Computed values

When tetragonal Sr2ZrRuO6 [I4/m, tetragonal] (uniaxial [100] strain of +1%) is calculated with PBE, the average volume per atom is 13.3 Å³ per atom.
When LaLuSi2O7 [C2] (on the lattice of YLuSi2O7) is calculated with mBJ, the theoretical energy band gap is 5.21 eV.
We ran WC on half-Heusler ScAuSn [F-43m, cubic] and found that its formation energy from the elements is -0.85 eV atom⁻¹.
We ran PBEsol on rhombohedral InScO3 [R32, rhombohedral] and found that its electron effective mass m* is 0.34 m_0.
We ran MACE-MPA-0 (machine-learned potential) on monoclinic Ru2PtNi [P2/m, monoclinic] and found that its average volume per atom is 13.7 Å³ per atom.
When t-Te (uniaxial [0001] strain of +3.6%) is calculated with PET-MAD-S 1.6 (machine-learned potential), the average volume per atom is 36.2 Å³ per atom. In experiments on unstrained Te (P3221), the volume is 33.77 Å³/atom (diffraction).
We ran PET-OMat-S (machine-learned potential) on orthorhombic MgAg2 [Immm, orthorhombic] (remark: doubtful) and found that its transverse acoustic velocity vT in polycrystalline form is 1.488 km s⁻¹ and its ΘD (elastic) is 190.6 K.
We ran PBEsol on LiBO2 [P21/c] (-0.75% uniaxial strain along [001]) and found that its lattice parameter along the a axis is 5.860 Å, its lattice parameter b is 4.370 Å, its c-axis lattice parameter is 6.357 Å, its mass density is 2.247 g/cc, its avg. NN distance rNN is 1.498 Å and its shortest O–neighbor distance in the first coordination shell is 1.332 Å. In the lab, LiBO2 (monoclinic, infinite BO2 chains, P21/c) shows a = 5.853, b = 4.346 Å (single crystal, P2_1/c setting, single-crystal XRD, on the paper's own axes). In the lab, unstrained LiBO2 (P21/c) shows a density of 2.18 g/cm³.
When ε-FeSi (-2% (111) biaxial strain) is calculated with r2SCAN, the theoretical Eg^dir is 0.306 eV. Experimentally, unstrained FeSi (P213) has a smallest direct gap of 0.08 eV (single crystal, 4.2 K, infrared reflectivity and THz spectroscopy).
When monoclinic In2Ga3Al3N8 [Pm, monoclinic] (+1% biaxial strain parallel to (100), zero out-of-plane strain) is calculated with PBE0@PBE, the theoretical Eg^dir is 3.231 eV.
When dhcp Al (at a pressure of 1.5 GPa) is calculated with optB88-vdW, the average volume per atom is 16.4 Å³ per atom. Experiment gives Al (Fm-3m) at ambient pressure a volume of 16.60 Å³/atom (diffraction).
We ran r2SCAN on trigonal Mo3Si5C8 [P3m1, trigonal] (+2% (10-10) biaxial strain) and found that its density of states within about 0.4 eV of the Fermi energy is 0.379 states/eV per atom, its elastic strain energy is 11.96 meV atom⁻¹ and its mean in-plane stress (negative in compression) is 8.589 GPa.
When tetragonal Zr2Ag [I4/mmm, tetragonal] (at a pressure of 1.5 GPa) is calculated with RPBE, the density of states within about 0.2 eV of the Fermi energy is 0.632 states/eV per atom and the mean magnitude of the group velocity on the Fermi surface is 4.153 10⁵ m/s.
When orthorhombic AlTaN2O [Fmmm, orthorhombic] is calculated with PBE (remark: doubtful), the density of states within about 0.2 eV of the Fermi energy is 0.042 states/eV per atom.
When tetragonal TaGeSi [I4mm, tetragonal] (-0.75% (001) biaxial strain) is calculated with PBE, the average volume per atom is 15.4 Å³ per atom.
When zinc-blende InP (+2% (001) biaxial strain) is calculated with rev-vdW-DF2 (remark: without LO-TO splitting), the highest phonon wavenumber at q = 0 (without LO–TO splitting) is 283 cm⁻¹. Experimentally, unstrained InP (zinc blende, F-43m) has a highest zone-centre phonon of 305 cm⁻¹ (single crystal, 300 K, Raman scattering).
We ran PBE on monoclinic RuFeTe2Se2 [P2/m, monoclinic] (+1% (100) biaxial strain) (remark: doubtful) and found that its longest Fe–neighbour distance in the first coordination sphere is 2.538 Å and its ε⊥ (normal to the (100) plane) is -0.719 %.
We ran EAM (force field) on cubic NiPt [Pm-3m, cubic] and found that its average volume per atom is 12.3 Å³ per atom.
When trigonal HfTiNbN3 [P-3m1, trigonal] (uniaxial [0001] strain of +3%) is calculated with PBEsol, the density of states within about 0.4 eV of the Fermi energy is 0.399 states/eV per atom, the elastic strain energy is 8.648 meV atom⁻¹ and the applied uniaxial stress (σ > 0 for tension) is 8.685 GPa.
We ran PBE on rhombohedral InAlSb2 [R3m, rhombohedral] and found that its formation energy from the elements is -0.13 eV atom⁻¹.
We ran PBEsol on face-centered cubic Li and found that its average volume per atom is 20.0 Å³ per atom. In experiments on it, the volume is 21.35 Å³/atom (diffraction).
When cubic Co4AlSiO8 [F-43m, cubic] (uniaxial [111] strain of -1.2%) is calculated with PBE, the lattice parameter along the a axis is 8.204 Å, the mass density is 5.038 g/cc, the avg. NN distance rNN is 1.807 Å, the shortest O–neighbor distance in the first coordination shell is 1.675 Å, the longest O–neighbour distance in the first coordination sphere is 1.777 Å and the average transverse strain is 0.388 %.
We ran PBEsol on monoclinic InGa2AlO6 [Cm, monoclinic] (+1.6% (001) biaxial strain) and found that its electron effective mass m* is 0.25 m_0.
We ran PBE on MnPtTe2 [P-3m1] (+1.5% uniaxial strain along [11-20], other dimensions held) and found that its density of states within about 0.4 eV of the Fermi energy is 0.653 states/eV per atom, its maximum local spin moment is 3.647 Bohr magnetons, its elastic strain energy is 1.401 meV atom⁻¹ and its applied uniaxial stress (σ > 0 for tension) is 1.338 GPa.